Computed values

Within PBE+D3(BJ), a nanosheet of GaInSe2 (P6_3mc) (2 ML) is found to have a hole mass (harmonic mean over directions) of 1.953 m_e.
Within mBJ, SnGeSi6O16 (C2/m) is found to have a hole mass (harmonic mean over directions) of 1.504 m_e.
Within DFT (PBE), rock-salt lithium bromide is found to have a hole mass (harmonic mean over directions) of 1.103 m_e, a shear modulus (Hill average) of 16.08 GPa, a Young's modulus (Hill average) of 40.11 GPa, an elastic constant C11 of 42.90 GPa, an elastic constant C12 of 18.18 GPa and an elastic constant C44 of 19.18 GPa. Measurements on it find a shear modulus of 15.06 GPa (rock salt, 295 K, Hill average of single-crystal elastic constants, ultrasonic pulse), a Young's modulus of 37.67 GPa (NaCl structure, polycrystal, 298 K, Voigt-Reuss-Hill average of single-crystal constants, from single-crystal elastic constants), a C11 of 39.4 GPa (300 K), a C12 of 18.8 GPa (single crystal, 298 K) and a C44 of 19.3 GPa (NaCl structure, single crystal, 298 K, adiabatic, ultrasonic).
A nanosheet of lead(II) selenide was studied in DFT (PBEsol), where its hole mass (harmonic mean over directions) equals 0.112 m_e.
Within PW91, AlIn2P2Sb (Imm2) is found to have a hole mass (harmonic mean over directions) of 0.107 m_e.
Within DFT (PBEsol), CdZn2MgO4 (Pm) is found to have a hole mass (harmonic mean over directions) of 0.440 m_e, a shear modulus (Hill average) of 31.64 GPa, a Young's modulus (Hill average) of 87.55 GPa, a highest zone-centre vibration of the computed cell of 563.0 cm⁻¹, an energy of mixing from MgZn3O4 and MgCd3O4 in the Amm2 structure of 24.74 meV/atom and a Poisson's ratio (Hill average) of 0.383.
tetradymite (Bi2Te2S) (R-3m) was studied in DFT (r2SCAN), where its hole mass (harmonic mean over directions) equals 0.198 m_e.
MgZn3O4 (Pm) was studied in DFT (r2SCAN), where its hole mass (harmonic mean over directions) equals 0.780 m_e.